NiTiO3 (R3c) by SevenNet-l3i5 (machine-learned potential) => V/N 10.4 A^3/atom; vs expt.: NiTiO3 (R-3): volume = 10.08 Å³/atom (diffraction)
nickel phosphorus trisulfide (C2/m, No. 12), +3% isotropic strain within the (001) plane by PET-OMat-S+D3(BJ) (machine-learned potential) => V/N 18.7 A^3/atom
KAg2AsO4 (I-42m), +1.5% uniaxial strain along [110] by PBE => a-axis length 6.016 Å, lattice parameter c 7.158 Å, ρ 5.049 g/cm3, mean distance to the closest neighbouring atom 2.045 Å, shortest bond length from O to its first coordination sphere 1.737 Å, first-shell O bond distance (max.) 1.741 Å; vs expt.: unstrained KAg2AsO4 (I-42m): a = 5.903, c = 7.082 Å (293 K, diffraction)
In2CS (R3m), -2% biaxial strain in the (0001) plane by LDA => V/N 19.5 A^3/atom
ZrSi<sub>3</sub>C<sub>2</sub>Ge<sub>2</sub> (R3m, No. 160), at 8 GPa by GFN1-xTB (tight binding) => calculated E<sub>g</sub> 0.00 eV
HfN (Fm-3m), on the lattice of InN by AM05+SOC => calculated E<sub>g</sub> 0.00 eV; vs expt.: unstrained HfN (Fm-3m): band gap = 0 eV (a metal, no gap)
ZnB4Sn (Pmmm, No. 47), under 8 GPa pressure by PET-MAD-S 1.6 (machine-learned potential) (remark: doubtful: it relaxed to a cell whose proportions differ from the given one's by over 8%) => V/N 10.3 A^3/atom
1T-tin diselenide, +4.5% [1-100]/[11-20] shear strain by PBE+D3 => strain energy 6.276 meV per atom, τ 1.661 GPa
L12 Cu3Ag (Pm-3m), -1% biaxial strain in the (001) plane by PBEsol => near-Fermi-level density of states (DOS, window half-width ≈ 0.2 eV) 0.275 states/eV per atom, strain energy 1.748 meV per atom, mean in-plane stress (negative in compression) -1.836 GPa
Cs<sub>2</sub>TaNbO<sub>6</sub> (P4/mmm, No. 123) by PBEsol => softest optical mode frequency at q = 0 (negative if unstable) -339.6 cm-1, orientationally averaged electronic relative permittivity ε<sub>r</sub>,∞ 7.010, n<sub>∞</sub> (orientational average) 2.648
VBC (P-6m2, No. 187) by PET-OMat-S (machine-learned potential) => softest optical mode frequency at q = 0 (negative if unstable) 232.1 cm-1
rhombohedral double perovskite Ba<sub>2</sub>BiTaO<sub>6</sub>, +2% [1-100] uniaxial strain by PBE (remark: doubtful: the cells may differ in a second way, such as a distortion that only some of them made, so their differences needn't come from the stated change) => harmonic average of the effective mass of holes over crystal directions 0.442 m_e, strain energy 1.377 meV per atom, stress along the uniaxial loading direction (positive for tension) 2.422 GPa
rhombohedral aluminum carbide, -2% [0001] uniaxial strain by PET-OMAD-S (machine-learned potential) => V/N 11.3 A^3/atom; vs expt.: unstrained Al4C3 (R-3m): volume = 11.42 Å³/atom (diffraction)
BiS2 (C2/m), -1% biaxial strain in the (001) plane by PBE+D3 => calculated E<sub>g</sub> 1.02 eV; vs expt.: BiS2 (monoclinic high-pressure phase, C2/m): band gap = 1.1 eV (powder, UV-Vis-NIR spectroscopy)
copper(I) sulfide (Cmcm, No. 63) by r2SCAN => a-axis length 3.914 Å, b lattice parameter 6.948 Å, lattice parameter c 7.150 Å, ρ 5.438 g/cm3, mean distance to the closest neighbouring atom 2.201 Å; vs expt.: Cu2S (chalcocite, monoclinic, P21/c): density = 5.6 g/cm³
Mo<sub>2</sub>HfTiO<sub>8</sub> (Immm, No. 71) by MACE-MPA-0 (machine-learned potential) (remark: without LO-TO splitting) => highest phonon wavenumber at q = 0 (without LO–TO splitting) 705 cm-1
ordered PbGe<sub>0.5</sub>Si<sub>0.5</sub> (R3m, No. 160) by PBE => softest optical mode frequency at q = 0 (negative if unstable) 33.10 cm-1
WMo7N8 (Cm), -3% biaxial strain in the (010) plane by r2SCAN => a-axis length 9.742 Å, b lattice parameter 5.915 Å, lattice parameter c 5.465 Å, ρ 10.20 g/cm3, mean distance to the closest neighbouring atom 2.128 Å, shortest bond length from Mo to its first coordination sphere 2.114 Å
CaHgOS (P6<sub>3</sub>mc, No. 186) by r2SCAN => harmonic average of the effective mass of holes over crystal directions 0.479 m_e
ordered AlP<sub>0.25</sub>As<sub>0.75</sub> (Pm, No. 6) by PET-OMAD-S (machine-learned potential) => V/N 22.3 A^3/atom
ordered Hg<sub>0.5</sub>Mg<sub>0.5</sub>Te (R3m, No. 160) by r²SCAN+D3(BJ)-ATM+SOC => calculated lowest direct band-gap energy E<sub>dir</sub> 0.420 eV
CeLaSb<sub>2</sub>Te<sub>2</sub> (P4mm, No. 99), -1.5% uniaxial deformation along [100], cell otherwise fixed by PBEsol => maximum atom-resolved spin moment 0.570 μ_B, strain energy 2.300 meV per atom, stress along the uniaxial loading direction (positive for tension) -1.690 GPa
ordered Hf<sub>0.5</sub>Ti<sub>0.5</sub>S<sub>2</sub>, isolated sheet, biaxial in-plane strain ε = +2% by HSE06 => calculated E<sub>g</sub> 1.46 eV
WSSe, sheet, +1.6% biaxial strain in its plane by LDA (remark: without LO-TO splitting) => highest phonon wavenumber at q = 0 (without LO–TO splitting) 418 cm-1
ordered Sn<sub>0.5</sub>Ge<sub>2.5</sub>N<sub>4</sub> (R-3m, No. 166), -2.4% isotropic strain within the (11-20) plane by PBEsol => V/N 10.1 A^3/atom
Ge<sub>2</sub>Si (C2/m, No. 12), (001) biaxial strain, ε<sub>∥</sub> = +1%, ε<sub>⊥</sub> = 0 by SCAN => strain energy 2.593 meV per atom, mean in-plane stress (negative in compression) 1.943 GPa
ordered Ru<sub>3</sub>Ge<sub>0.5</sub>Si<sub>0.5</sub> (R-3m, No. 166) by LDA => formation energy per atom 0.09 eV per atom
TiMo<sub>3</sub>Te<sub>8</sub> (P-6m2, No. 187) by rev-vdW-DF2 => formation energy per atom -0.33 eV per atom
ordered CdSe<sub>0.25</sub>Te<sub>0.75</sub> (R3m, No. 160) by PBE => calculated lowest direct band-gap energy E<sub>dir</sub> 0.264 eV
aluminum oxychloride (Pmmn, No. 59) by PBE+D3(BJ) (remark: without LO-TO splitting) => highest phonon wavenumber at q = 0 (without LO–TO splitting) 795 cm-1
MoPF (P-6m2) by LDA => near-Fermi-level density of states (DOS, window half-width ≈ 0.2 eV) 0.881 states/eV per atom, spin polarization ratio near the Fermi energy 25.49 %, maximum atom-resolved spin moment 0.365 μ_B
W<sub>3</sub>S<sub>5</sub>Se (Cm, No. 8), +3% isotropic strain within the (001) plane by GFN1-xTB (tight binding) => strain energy 21.40 meV per atom, mean in-plane stress (negative in compression) 6.330 GPa